Computed values

Compound & Space group & Case & Functional & Remark & net magnetization [μB/atom] & experiment \\
\hline
Fe-Pt-Pd compound Fe$_3$Pt$_2$Pd$_3$ & P$\bar{4}$m2 & - & LDA & - & 1.3 & - \\
D022 VPt3 & I4/mmm & +2.4% biaxial strain in the (001) plane, other dimensions held & PBEsol & - & 0.1 & unstrained VPt3 (I4/mmm): saturation moment per atom = 0.025 μB (4.2 K, high-field magnetization to 150 kOe) \\
MnB4 & Pnnm & - & r2SCAN & - & 0.1 & - \\
Pr$_2$Hf$_2$O$_5$S$_2$ & I4/mmm & on the lattice of Pr2Ti2O5S2 & r2SCAN & - & 0.4 & - \\
Co-Cu-In compound CoCu$_4$In & F$\bar{4}$3m & +1.6% biaxial strain in the (001) plane, other dimensions held & PBEsol & - & 0.2 & - \\
iron iridium copper germanide Fe$_4$IrCuGe$_2$ & P$\bar{4}$m2 & - & HISS & - & 1.6 & - \\
Pd-Ni-In compound PdNi$_2$In & P4/mmm & -1% biaxial strain in the (001) plane & r2SCAN & - & 0.2 & - \\
V2CrTe6 & C2/m & - & rev-vdW-DF2 & doubtful & 0.1 & - \\